First-principles data

Calculations on Sn on Si's site at the C core of the basal 90° Shockley partial in SiC (space group P63mc) (4H polytype, Burgers vector 1/3⟨1-100⟩, line along ⟨11-20⟩, glide plane (0001), core structure: glide set, with the double-period reconstruction, one defect per 12.3 Å of line) with HSE06 on r2SCAN geometries (remark: the same calculation in r2SCAN missed its lab check in Si) yield a binding energy to the dislocation (positive if they attract, Fermi level 0.49 eV above the valence band) of 0.96 eV and a binding energy to the dislocation (positive if they attract, Fermi level 2.91 eV above the valence band) of 0.96 eV.
Calculations on the reaction Si-N + HF → Si-F + H-N of one molecule with one Si-N bond in silicon-rich hydrogenated amorphous silicon nitride (SiN:H) with 13% H (modelled as Si52N56H16) (at one 1.75 Å bond picked as typical, with the attacked Si bonded to 1 H and 3 N, and the leaving N to 3 Si at angles of 108° and 125° to the bond) with r2SCAN+rVV10 (remark: not checked against measurements; the glass is a bond-switching model) yield an energy of the molecule beside the bond before it reacts (relative to the free gas and the empty glass) of -0.53 eV.
With PBE0-D3(BJ)//ωB97X-D3(BJ), we obtain for the gas-phase ion-pair formation e⁻ + CrO2Cl → CrO2⁺ + Cl⁻ + e⁻ (remark: not checked against measurements; the double hybrid and the other functionals disagree) a thermochemical threshold energy at 0 K of 9.90 eV.
Calculations on cleavage of the Mn(OH)–OH bond in gas-phase Mn(OH)2 with ωB97M-V//ωB97X-D3(BJ) (remark: not checked against measurements) yield a bond dissociation energy at 0 K of 4.40 eV.
Calculations on an O atom (bonded to 1 Si at 1.61 Å and 1 In at 2.00 Å with an angle of 132°; 1.8 Å from the defect's centre; 0.9 Å into the amorphous SiO2 from the interface) at an O vacancy with added 2 H (charge +2; 1.0 Å into the amorphous SiO2 from the interface) in a stack of a-SiO2/a-InGaZnO4 stack with HSE06 (remark: one small model of the interface; includes a wider rearrangement of the stack) yield an intrinsic-atomic-orbital (IAO) charge of O (ground state) of -0.89 e.
With PBEsol ΔSCF on r2SCAN+rVV10 geometries, we obtain for an N atom (bonded to 2 C and Si, and to Ti of the surface) of intact adsorbed SiMe3(NMe2) on hydroxylated (001) face of anatase-phase TiO2 bearing 4.7 terminal OH groups per square nanometer (coverage 0.78 × 10¹⁴ cm⁻²) (remark: its lab check passed, but had no case like this; the real surface's full reconstruction is left out; at best metastable, as a reacted form is lower) a core-level N 1s binding energy (from the vacuum level of the adsorbate-free surface, calibrated to one measured line) of 404.21 eV.
Calculations on gaseous AlH3(AsH3) (name: (arsine)trihydridoaluminium) with binary-encounter-Bethe (BEB) theory on Hartree-Fock orbitals with an ωB97M-V threshold (remark: not checked against measurements) yield a total electron-impact ionization cross section at 12 eV of 0.720 Å², a total electron-impact ionization cross section at 15 eV of 2.21 Å², a total electron-impact ionization cross section at 20 eV of 4.96 Å², a total electron-impact ionization cross section at 30 eV of 8.07 Å², a total electron-impact ionization cross section at 50 eV of 9.76 Å² and a total electron-impact ionization cross section at 70 eV of 9.64 Å².
Calculations on Ni2TiIn (space group Fm-3m) with r2SCAN (remark: the lattice has imaginary phonons at 295 K in one or more functionals) yield a lattice constant a of 6.067 Å. In experiments on Ni2TiIn (Fm-3m), a = 6.098 Å (X-ray diffraction).